Calculated properties

MgAg2 [Cmcm] / DFT-r2SCAN / calculated density 7.53 g/cc / E_hull (compound itself excluded from the hull) 12 meV/atom / cohesive energy 2.63 eV atom⁻¹ / DOS at E_F 0.30 per eV per atom
kagome-staircase Ni3V2O8 (110) / DFT-r2SCAN / VBM depth below vacuum 7.19 eV
CsNaS [P4/nmm] / r2SCAN+rVV10 / bulk modulus 25 GPa
La3HgO [Imma] / DFT-r2SCAN / calculated band gap 0.00 eV
BaNi2Cu3 [Cmcm] / DFT-r2SCAN / smallest unscreened plasma frequency for any polarisation direction 1.89 eV / free-carrier plasma frequency along the direction where it is highest 3.31 eV / Drude plasma frequency for E ∥ a 1.89 eV / b-axis plasma energy ħω_p 2.89 eV / c-axis plasma frequency 3.31 eV / rms Fermi velocity 2.60 10⁵ m/s
Ag2MgGeTe4 [I-4] / DFT-r2SCAN / bulk modulus 42 GPa
BaNb2O3(PO4)2 [R-3c] / DFT-r2SCAN / κ_L along a at 300 K (BTE, r2SCAN) 1.70 W m⁻¹ K⁻¹ / lattice contribution to the thermal conductivity along b at 300 K (Boltzmann transport, r2SCAN meta-GGA) 1.70 W m⁻¹ K⁻¹ / c-axis lattice thermal conductivity at 300 K from the Boltzmann transport equation with r2SCAN 1.19 W m⁻¹ K⁻¹ / thermal-conductivity-weighted median phonon mean free path at 300 K from r2SCAN BTE calculations 3.8 nm / average lattice thermal conductivity κ_L at 300 K without isotope scattering (Boltzmann transport equation, r2SCAN) 1.54 W m⁻¹ K⁻¹ / 4-phonon to total scattering rate ratio for heat-carrying modes (phonon BTE, r2SCAN, 300 K) 18.2 %
Cu2HgSiSeS3 [Cm] / DFT-r2SCAN / r2SCAN Boltzmann-transport lattice thermal conductivity κ_l along the best-conducting direction at 300 K 1.57 W m⁻¹ K⁻¹
Al4Bi3As [P-43m], temperature: 900, bands: hse06, carriers: electrons, doping: 19 / r2SCAN's bands fitted to HSE06's (without spin-orbit coupling) / HSE06 band gap of the band structure used 0.63 eV
InGaTe3 [Cc] / PBEsol, with the gap widened to HSE06's / high-frequency dielectric constant with the band gap corrected to the HSE06 value 9.1 / static dielectric constant with the band gap corrected to the HSE06 value 13.7
ZnNiMnO4 [Imma] / r2SCAN+U / modulus of elasticity in shear 72 GPa / Young's modulus E 192 GPa
KPd2As2 [I4/mmm] / Meep, on r2SCAN+rVV10 / photomask dense-line image contrast 96.5 % / best focus (BF) difference between two pitches on the photomask 6.3 nm
SrGa2(SeO3)4 [P-1] / DFT-r2SCAN / ΔE_f -1.49 eV atom⁻¹
TlAsO2 [Pca2_1] / r2SCAN+rVV10 / ΔE_f -1.17 eV atom⁻¹
Li7W5O16 [P1] / r2SCAN+U with independent particles and r2SCAN+U's gap, where absorption reaches 1 per μm / absorption onset (α = 1 μm⁻¹) 1.72 eV
orthorhombic InS / DFT-HSE06 / calculated band gap 1.81 eV [experimental value: band gap = 1.9 eV (orthorhombic)]
CuAu-I-type MnPd (211) / DFT-r2SCAN / surface energy σ 1.86 J m-2
Sc5CN4 [I4/m] / DFT-r2SCAN / calculated density 4.17 g/cc / E_hull (compound itself excluded from the hull) 100 meV/atom / cohesive energy 6.45 eV atom⁻¹ / DOS at E_F 0.28 per eV per atom
Ca3Al2Si3O12 garnet / DFT-r2SCAN / average volume per atom 10.4 A^3/atom [experimental value: volume = 10.37 Å³/atom (100 K, diffraction)]
InAsSe [Pnma], temperature: 600, bands: hse06, doping: 19 / Boltzmann transport at a constant relaxation time (r2SCAN's bands fitted to HSE06's, with spin-orbit coupling) / p-type Seebeck coefficient S (10¹⁹ cm⁻³, 600 K, CRTA) 435 μV K⁻¹ / transport effective mass at a hole density of 10¹⁹ cm⁻³ and 600 K 0.72 mₑ / hole Fermi-surface complexity factor (carrier density 10¹⁹ cm⁻³, T = 600 K) 2.9 / (S²σ)_max for hole doping (CRTA, τ = 10 fs, T = 600 K) 28.3 μW/(cm K²) / maximum p-type power factor along the best axis at 600 K (τ = 10 fs) 52.9 μW/(cm K²) / thermoelectric power factor (PF) anisotropy ratio, best/worst axis, with hole doping optimised for the best axis (T = 600 K) 6.2
Ba3Ir(CN)3 (10-10) [P6_3/m] / DFT-r2SCAN / VBM depth below vacuum 1.97 eV
chalcopyrite BeSiAs2 [I-42d], temperature: 300, mass of: Si, mass: 72.6 / Boltzmann equation in r2SCAN, with Si's mass set to 72.6 / average lattice thermal conductivity at 300 K (BTE, r2SCAN) with the atomic mass of one element changed 58.64 W m⁻¹ K⁻¹ / phonon thermal conductivity κ_ph in the highest-κ direction at 300 K, from the Boltzmann equation with r2SCAN and a modified mass for one element 59.18 W m⁻¹ K⁻¹ / lowest directional κ_L at 300 K (r2SCAN, phonon BTE, mass of one element altered) 57.57 W m⁻¹ K⁻¹ / r2SCAN-BTE phonon thermal conductivity anisotropy factor (highest/lowest direction) at 300 K after changing the atomic mass of one element 1.03 / orientationally averaged lattice thermal conductivity κ_l at 300 K with monoisotopic elements and mass substitution on one species (Peierls–Boltzmann equation, r2SCAN) 59.87 W m⁻¹ K⁻¹ / mean relative phonon linewidth at 300 K (BTE, r2SCAN, one element's mass changed) 0.25 %
K2C2O4 [Pbam] / DFT-HSE06 / calculated minimum direct band gap 4.43 eV
HfZr2Si2 [P4/mbm] / the Boltzmann equation for a metal (r2SCAN, scaled by Ziman's formula, with PBEsol's spin-orbit correction) / phonon-limited resistivity at 77 K from the Ziman formula (r2SCAN, including any spin-orbit correction) 5.51 uOhm cm